## cubic TiWTc₂ (No. 225)
r2SCAN results
volume: 14.9 Å³/atom

## O3-type Na₃BiNi₂O₆
r2SCAN results
volume: 11.2 Å³/atom

## monoclinic KNH₂ (No. 11)
rev-vdW-DF2 results
volume: 13.1 Å³/atom
measured: volume 13.86 Å³/atom (diffraction)

## cubic Sr₇Pd₂₄ZrO₃₂ (No. 204)
r2SCAN results
volume: 12.4 Å³/atom

## monoclinic BaGa₂As₂ (No. 10)
r2SCAN+rVV10 results
volume: 25.6 Å³/atom
measured: BaGa2As2 (P21/c): volume 25.62 Å³/atom (200 K, diffraction)

## orthorhombic Er₃Fe₄Ge₄ (No. 71)
r2SCAN results
volume: 17.3 Å³/atom

## orthorhombic CsErFeSe₃ (No. 63)
r2SCAN results
volume: 29.9 Å³/atom

## HfZrTc2 (Fm-3m)
r2SCAN results
volume: 17.4 Å³/atom

## vacancy-ordered double perovskite Cs₂HfBr₆
r2SCAN results
volume: 36.7 Å³/atom

## Th2AsTe2 (P-3m1)
r2SCAN+rVV10 results
volume: 34.2 Å³/atom

## Ca2MoO4 (Pbca)
r2SCAN+U results
volume: 13.2 Å³/atom

## LiNbO3-type ZnSnO₃
HSE06 results
volume: 11.2 Å³/atom

## rhombohedral In₂SnBr₆ (No. 146)
r2SCAN+rVV10 results
volume: 32.4 Å³/atom

## tetragonal FeGa₂Se₄ (No. 111)
r2SCAN results
volume: 24.2 Å³/atom

## rhombohedral LuScN₂ (No. 166)
PBE0 results
volume: 12.4 Å³/atom

## triclinic Ge₂TcSi₂₁O₄₈ (No. 1)
r2SCAN results
volume: 12.8 Å³/atom

## tetragonal LaAl₄ (No. 139)
r2SCAN results
volume: 21.2 Å³/atom

## cubic La₃Te₄ (No. 220)
r2SCAN+rVV10 results
volume: 32.1 Å³/atom
measured: volume 31.88 Å³/atom (diffraction)

## monoclinic Ag₂SnTe₃ (No. 9)
r2SCAN results
volume: 33.6 Å³/atom

## tetragonal Mg₂FeIr₅B₂ (No. 127)
r2SCAN results
volume: 12.8 Å³/atom

## rhombohedral Sc₂SbP (No. 166)
r2SCAN results
volume: 21.9 Å³/atom

## orthorhombic ScO (No. 59)
PBEsol results
volume: 14.2 Å³/atom

## orthorhombic CdGa₄Sb₄Se (No. 44)
HSE06+D3 results
volume: 27.6 Å³/atom

## Nb₂InC MAX phase (No. 194)
r2SCAN results
volume: 15.8 Å³/atom

## monoclinic Ti₆C₅F (No. 12)
r2SCAN results
volume: 10.4 Å³/atom

## trigonal In₂Ga₄O₉ (No. 165)
PBEsol results
volume: 10.7 Å³/atom

## hexagonal LaMg₂ (No. 194)
r2SCAN results
volume: 28.3 Å³/atom
measured: LaMg2 (Fd-3m): volume 28.14 Å³/atom (diffraction)

## Pd2PtCd (Cmmm)
r2SCAN results
volume: 15.8 Å³/atom

## orthorhombic Pd₃Pb₂Te (No. 63)
r2SCAN results
volume: 21.9 Å³/atom

## monoclinic Ti₄Ta₂C₅F (No. 12)
r2SCAN results
volume: 10.8 Å³/atom

## trigonal Cs₂LiRuI₆ (No. 164)
r2SCAN+rVV10 results
volume: 37.7 Å³/atom

## orthorhombic TbCuGa₂ (No. 63)
r2SCAN results
volume: 17.6 Å³/atom